First-principles data

Compound & Space group & System & experiment & Theory & Remark & Result \\
\hline
Cs2KCo3Se6 & C2/m & - & - & MACE-MPA-0 (machine-learned potential) & - & volume 23.1 Å³/atom \\
Ru$_3$Al$_5$ & Amm2, orthorhombic & - & - & AM05 & - & volume 14.0 Å³/atom \\
BeO & P4$_2$/mnm, tetragonal & [110] axis strained uniaxially by +2% & unstrained BeO (bromellite, P63mc): highest zone-centre phonon 1097 cm⁻¹ (Raman) & r²SCAN & without LO-TO splitting & highest zone-center phonon frequency 992 cm-1 \\
HfAg$_5$ & P4/mmm, tetragonal & - & - & rev-vdW-DF2 & doubtful: it includes the strain energy of another functional's geometry & formation energy 0.01 eV/atom \\
antiperovskite Er3InC & Pm-3m & - & - & LDA (VWN) & not the ground state & net magnetic moment 1.69 μB/atom \\
BSe & P$\bar{3}$m1, trigonal & - & - & r2SCAN+D3(BJ) & doubtful: two programs disagree under rev-vdW-DF2 & lattice thermal conductivity along the c axis at 300 K 4.404 W/(m K) \\
ordered LaIn$_{0.5}$Ga$_{0.5}$ & P4/mmm, tetragonal & - & - & PBEsol & without LO-TO splitting & highest zone-center phonon frequency 121 cm-1 \\
Ta2O5 & Pmmn & -0.8% biaxial strain in the (100) plane & unstrained Ta2O5 (phase not stated): refractive index 2.28 (at 400 nm) & HSE06+BSE & - & refractive index at 589 nm with excitons 2.326 \\
IrPdCuGa & F$\bar{4}$3m, cubic & 10 GPa & - & PBEsol & - & volume 12.8 Å³/atom \\
VCr$_3$Se$_3$S$_3$ & P1, triclinic & - & - & MACE-MPA-0 (machine-learned potential) & not the ground state & volume 19.0 Å³/atom \\
Sr$_2$CuO$_2$F$_2$ & I4/mmm, tetragonal & - & - & PBEsol & - & formation energy -2.69 eV/atom \\
Nb$_5$WSn$_2$ & P$\bar{4}$m2, tetragonal & - & - & HISS+SOC & - & computed band gap 0.00 eV \\
HfTi$_2$Ru$_3$Al$_6$ & Imm2, orthorhombic & - & - & PET-MAD-S 1.6 (machine-learned potential) & - & bulk modulus 163 GPa \\
4H-Ge & P6$_3$/mmc, hexagonal & [11$\bar{2}$0] axis strained uniaxially by -0.8% & unstrained Ge (Fd-3m): volume 22.63 Å³/atom (diffraction) & LDA & - & volume 22.5 Å³/atom \\
Al$_5$N$_2$PAs$_2$ & R3m, rhombohedral & - & - & LDA & doubtful: it includes the strain energy of another functional's geometry & formation energy -0.60 eV/atom \\
Ti$_3$Cu$_4$ & I4/mmm, tetragonal & uniaxial [001] strain of +1%, laterally clamped & unstrained Ti3Cu4 (I4/mmm): ordered moment 0.17 μB (single crystal, for Ti, 5 K, single-crystal neutron diffraction) & PBEsol & - & density of states within about 0.2 eV of the Fermi level 0.535 states/eV per atom; spin polarisation near the Fermi level 2.89 %; largest spin moment on one atom 0.262 μB; energy relative to the unstrained cell 0.978 meV/atom; uniaxial stress, positive in tension 2.215 GPa \\
Na$_2$BaS$_2$ & I4/mmm, tetragonal & - & - & LDA+SOC & - & computed smallest direct gap 2.188 eV \\
ZnGa4P4S & R3m & - & - & PET-OMAD-S (machine-learned potential) & - & volume 20.0 Å³/atom \\
ordered CdS$_{0.5}$Te$_{0.5}$ & I$\bar{4}$2d, tetragonal & - & - & optPBE-vdW & - & lowest optical phonon at the zone centre (negative if imaginary) 37.92 cm⁻¹ \\
ZrSi & F$\bar{4}$3m, cubic & - & - & r²SCAN & - & energy relative to the Cmcm structure 1318 meV/atom \\
YInO3 & Pnma & - & YInO3 (P63cm): volume 13.86 Å³/atom (diffraction) & PET-OMat-S+D3(BJ) (machine-learned potential) & - & volume 13.1 Å³/atom \\
NaBiS$_2$ & R$\bar{3}$m, rhombohedral & - & - & LDA & - & volume 22.8 Å³/atom \\
CsCdYF6 & P312 & - & - & r²SCAN & without LO-TO splitting & highest zone-center phonon frequency 450 cm-1 \\
2H-NbS$_2$ & - & under biaxial strain of +1.2% in the (0001) plane & unstrained NbS2 (3-layer polytype, R3m): highest zone-centre phonon 450 cm⁻¹ (Raman spectroscopy) & HSE06+D3(BJ) & without LO-TO splitting & highest zone-center phonon frequency 428 cm-1 \\